Ta2Nb3V2B4C4 (space group Immm) / r2SCAN, Reuss's bound at 300 K / Reuss bulk modulus at 300 K by r2SCAN 298.1 GPa
LuAlO3 (space group Pnma) / r2SCAN, Reuss's bound at 300 K / Reuss bulk modulus at 300 K by r2SCAN 212.5 GPa
TiNb2Co2NiSi3 (space group Pnma) / r2SCAN, Reuss's bound at 300 K / Reuss bulk modulus at 300 K by r2SCAN 210.5 GPa
LiFe7Co16Sn7P (space group F-43m) / r2SCAN, Reuss's bound at 300 K / Reuss bulk modulus at 300 K by r2SCAN 168.3 GPa
cubic La2O3 / r2SCAN, Reuss's bound at 300 K / Reuss bulk modulus at 300 K by r2SCAN 114.6 GPa [observed: La2O3 (P-3m1): bulk modulus = 102 GPa (powder, high-pressure X-ray diffraction)]
LiRhAl2 (space group Cmcm) / r2SCAN, Reuss's bound at 300 K / Reuss bulk modulus at 300 K by r2SCAN 110.4 GPa
Au2Ti4N3 (space group P-3m1) / r2SCAN, Reuss's bound at 300 K / Reuss bulk modulus at 300 K by r2SCAN 196.7 GPa
Hf4In3C2 (space group P-6m2) / r2SCAN, Reuss's bound at 300 K / Reuss bulk modulus at 300 K by r2SCAN 118.9 GPa
Ti5Fe2Ru8Sn2Si3 (space group C2/m) / r2SCAN+rVV10, Reuss's bound at 300 K / Reuss bulk modulus at 300 K by r2SCAN 240.1 GPa
Cs3VTe4 (space group Pnma) / r2SCAN+rVV10, Reuss's bound at 300 K / Reuss bulk modulus at 300 K by r2SCAN 12.1 GPa
Zr2Ni2Cu5 (space group C2/m) / r2SCAN, Reuss's bound at 300 K / Reuss bulk modulus at 300 K by r2SCAN 155.7 GPa
MgZnAlO2(BO3) (space group Pbam) / r2SCAN, Reuss's bound at 300 K / Reuss bulk modulus at 300 K by r2SCAN 175.2 GPa
Ta8W (space group I4/mmm) / r2SCAN+rVV10, Reuss's bound at 300 K / Reuss bulk modulus at 300 K by r2SCAN 210.8 GPa